With DFT (PBEsol), we obtain for In2GaSbN4 (P3m1) a crystal density of 6.551 g/cm^3, a mean distance to the closest neighbouring atom of 2.094 Å, a lattice parameter a of 3.445 Å, a lattice constant c of 11.77 Å and a Sb-site bond length averaged over the 4 nearest neighbours of 2.286 Å. Calculations on Pb2ZrSnO6 (Cm) with DFT (PBE) yield a crystal density of 8.121 g/cm^3, a mean distance to the closest neighbouring atom of 2.128 Å, a lattice parameter a of 5.963 Å, a b-axis lattice constant of 5.914 Å, a lattice constant c of 8.354 Å and a β angle of the conventional unit cell of 90.97 deg. With DFT (PBEsol), we obtain for Li3GaO3 (R32) a crystal density of 2.432 g/cm^3, a mean distance to the closest neighbouring atom of 1.802 Å, a lattice parameter a of 10.28 Å, a lattice constant c of 3.099 Å and a Li-site bond length averaged over the 2 nearest neighbours of 1.831 Å. Calculations on auric selenide (Fdd2) with r2SCAN meta-GGA yield a crystal density of 8.812 g/cm^3, a mean distance to the closest neighbouring atom of 2.493 Å, a lattice parameter a of 11.96 Å, a b-axis lattice constant of 14.79 Å, a lattice constant c of 5.377 Å and an average distance from the Se site to the atoms in its nearest-neighbour shell of 2.515 Å. In experiments on Au2Se3 (amorphous), the density is 4.65 g/cm³. Calculations on MgRuPBi (R3m) with DFT (PBE) yield a crystal density of 6.865 g/cm^3, a mean distance to the closest neighbouring atom of 2.563 Å, a lattice parameter a of 3.661 Å, a lattice constant c of 22.84 Å and a Mg-site bond length averaged over the 13 nearest neighbours of 3.339 Å. Calculations on ZnHfTa2O8 (P2) with DFT (PBE) yield a crystal density of 8.515 g/cm^3, a mean distance to the closest neighbouring atom of 1.964 Å, a lattice parameter a of 4.817 Å, a b-axis lattice constant of 5.799 Å, a lattice constant c of 5.123 Å and a β angle of the conventional unit cell of 90.97 deg. With PBE+D3(BJ), we obtain for WZrS3Te (P-6m2) a crystal density of 6.746 g/cm^3, a mean distance to the closest neighbouring atom of 2.584 Å, a lattice parameter a of 3.313 Å, a lattice constant c of 25.84 Å and a Zr-site bond length averaged over the 6 nearest neighbours of 2.723 Å. Calculations on Co6Ag (P-3m1) with DFT (PBEsol) yield a crystal density of 9.658 g/cm^3, a mean distance to the closest neighbouring atom of 2.423 Å, a lattice parameter a of 2.529 Å, a lattice constant c of 28.64 Å and an Ag-site bond length averaged over the 12 nearest neighbours of 2.642 Å. With DFT (PBEsol), we obtain for KGaSe2 (I-42d) a crystal density of 3.905 g/cm^3, a mean distance to the closest neighbouring atom of 2.620 Å, a lattice parameter a of 7.258 Å, a lattice constant c of 8.613 Å and a K-site bond length averaged over the 4 nearest neighbours of 3.238 Å. Calculations on In2AlN2As (P3m1) with DFT (PBEsol) yield a crystal density of 5.846 g/cm^3, a mean distance to the closest neighbouring atom of 2.124 Å, a lattice parameter a of 3.220 Å, a lattice constant c of 11.37 Å and a N-site bond length averaged over the 4 nearest neighbours of 2.053 Å. Calculations on TiTaSi4 (Amm2) with DFT (PBEsol) yield a crystal density of 6.627 g/cm^3, a mean distance to the closest neighbouring atom of 2.502 Å, a lattice parameter a of 3.572 Å, a b-axis lattice constant of 3.527 Å, a lattice constant c of 13.57 Å and a Ta-site bond length averaged over the 10 nearest neighbours of 2.696 Å. With DFT (PBEsol), we obtain for In2GaAlS6 (P-6m2) a crystal density of 4.171 g/cm^3, a mean distance to the closest neighbouring atom of 2.429 Å, a lattice parameter a of 3.948 Å, a lattice constant c of 15.30 Å and an average distance from the S site to the atoms in its nearest-neighbour shell of 2.465 Å. Calculations on Mn3ZnN (Pm-3m) with DFT (PBE) (remark: not the ground state; doubtful) yield a crystal density of 7.492 g/cm^3. With DFT (PBEsol), we obtain for In3Ga2AlSb6 (P3m1) a crystal density of 5.416 g/cm^3, a mean distance to the closest neighbouring atom of 2.713 Å, a lattice parameter a of 4.461 Å, a lattice constant c of 22.09 Å and a Sb-site bond length averaged over the 4 nearest neighbours of 2.743 Å. With rev-vdW-DF2, we obtain for nickel phosphorus triselenide (C2/m) a crystal density of 5.138 g/cm^3, a mean distance to the closest neighbouring atom of 2.292 Å, a lattice parameter a of 6.137 Å, a b-axis lattice constant of 10.64 Å, a lattice constant c of 6.756 Å and a β angle of the conventional unit cell of 107.0 deg. Experiment gives it a = 6.14 Å (on the paper's own axes). With DFT (PBEsol), we obtain for Ru3Co3Al2 (P-6m2) a crystal density of 8.944 g/cm^3, a mean distance to the closest neighbouring atom of 2.568 Å, a lattice parameter a of 5.254 Å, a lattice constant c of 4.147 Å and a Ru-site bond length averaged over the 12 nearest neighbours of 2.598 Å. With DFT (PBE), we obtain for Bi2RuTiO6 (Pmm2) a crystal density of 8.321 g/cm^3, a mean distance to the closest neighbouring atom of 2.018 Å, a lattice parameter a of 3.989 Å, a b-axis lattice constant of 7.913 Å, a lattice constant c of 4.190 Å and a Ti-site bond length averaged over the 5 nearest neighbours of 1.954 Å. With DFT (PBE), we obtain for alpha-copper indium selenide a crystal density of 5.481 g/cm^3, a mean distance to the closest neighbouring atom of 2.500 Å, a lattice parameter a of 5.872 Å, a lattice constant c of 11.82 Å and a Se-site bond length averaged over the 4 nearest neighbours of 2.553 Å. Experiment gives it a density of 5.77 g/cm³ (chalcopyrite) and a = 5.785, c = 11.57 Å (chalcopyrite, 298 K). Calculations on manganese monoarsenide (P63/mmc) (started as P63/mmc) with DFT (PBEsol) yield a crystal density of 7.274 g/cm^3, a mean distance to the closest neighbouring atom of 2.461 Å, a lattice parameter a of 3.578 Å, a lattice constant c of 5.346 Å and a minimum distance from Mn to any other atom of 2.461 Å. Experiment gives it a density of 6.18 g/cm³ and a = 3.716, c = 5.704 Å (hexagonal). With r2SCAN meta-GGA, we obtain for Al3Nb3C4 (P3m1) a crystal density of 5.390 g/cm^3, a mean distance to the closest neighbouring atom of 2.108 Å, a lattice parameter a of 3.120 Å, a lattice constant c of 14.90 Å and an average distance from the Al site to the atoms in its nearest-neighbour shell of 2.159 Å. Calculations on low-cristobalite aluminium orthophosphate with DFT (PBE) yield a crystal density of 2.136 g/cm^3, a mean distance to the closest neighbouring atom of 1.573 Å, a lattice parameter a of 7.257 Å, a b-axis lattice constant of 7.271 Å, a lattice constant c of 7.186 Å and a minimum distance from Al to any other atom of 1.749 Å. When AlPO4 (C2221) is measured, the density is 2.28 g/cm³ (orthorhombic (pseudotetragonal), calculated from X-ray cell) and a = 7.103, b = 7.096, c = 7.011 Å (orthorhombic alpha-cristobalite type, C2221 setting, powder XRD, on the paper's own axes). Calculations on BaNi2PAs (P4mm) (spins alternating (100) planes) with DFT (PBE) yield a crystal density of 6.179 g/cm^3 and a mean distance to the closest neighbouring atom of 2.518 Å. With rev-vdW-DF2, we obtain for Ta2Si3C3Sn2 (R3m) a crystal density of 7.657 g/cm^3, a mean distance to the closest neighbouring atom of 2.092 Å, a lattice parameter a of 3.151 Å, a lattice constant c of 54.44 Å and an average distance from the Ta site to the atoms in its nearest-neighbour shell of 2.656 Å. With DFT (PBE), we obtain for BaSrHfTiO6 (F-43m) (+3.6% biaxial strain in the (110) plane) a crystal density of 6.388 g/cm^3, a mean distance to the closest neighbouring atom of 2.134 Å, a minimum first-shell coordination distance d_min of O of 1.893 Å, a first-shell O bond distance (max.) of 2.311 Å and an out-of-plane strain ε_⊥ for the (110) orientation of -2.235 %.